DFT results

At the GFN1-xTB (tight binding) level, Al8As2P5Sb (R3m) shows a V/N of 21.8 Å3/atom. Measurements on O2Si (P6222) find a = 5, c = 5.46 Å (β-quartz) and a density of 2.53 g/cm³ (β-quartz, high-temperature phase). According to GGA-PBE, high quartz (O2Si) has a lattice constant a of 5.107 angstrom, a c of 5.588 angstrom, a mass per unit volume of 2.371 g/cc, a mean NN distance of 1.623 angstrom and a minimum distance from Si to any other atom of 1.623 angstrom. According to rev-vdW-DF2, BrCl5Na6 (Cmmm) (-1.5% (010) biaxial strain) has a V/N of 22.7 Å3/atom. According to PBE+D3(BJ), Hf2S3Se3Ta (P3m1) (-1.2% (0001) biaxial strain) has a relative change in the (0001) interplanar spacing of 0.444 %. According to MACE-MPA-0 (machine-learned potential), AgCu3Pt2 (Pm) has a lowest q = 0 optical phonon frequency ν_opt (minus sign if imaginary) of 61.47 1/cm. At the GGA-PBE level, Ge2NiPd (Pmn21) (+2.4% uniaxial deformation along [010], cell otherwise fixed) shows a density of states within about 0.2 eV of the Fermi energy of 0.316 states/eV per atom. In the lab, TiO2 (P42/mnm) shows a volume of 10.39 Å³/atom (300 K, diffraction). According to GGA-PBE, rutile TiO2 (P42/mnm) has a V/N of 10.7 Å3/atom. At the LDA level, an atomically thin sheet of GeSb4SnTe8 (biaxial in-plane strain ε = +2%) shows a CBM effective mass of 0.10 m_e. At the PW91 level, GeIrPd (P4/nmm) shows a ΔHf of -0.21 eV atom⁻¹. At the GGA-PBEsol level, La3Sn7 (Cmmm) shows a density of states within about 0.2 eV of the Fermi energy of 0.527 states/eV per atom. According to GW (G0W0 from PBE), YSc2GaN4 (P2/m) has a calculated E_gap of 1.18 eV. According to LDA, AlGaNSb (P3m1) has a ΔHf of -0.22 eV atom⁻¹.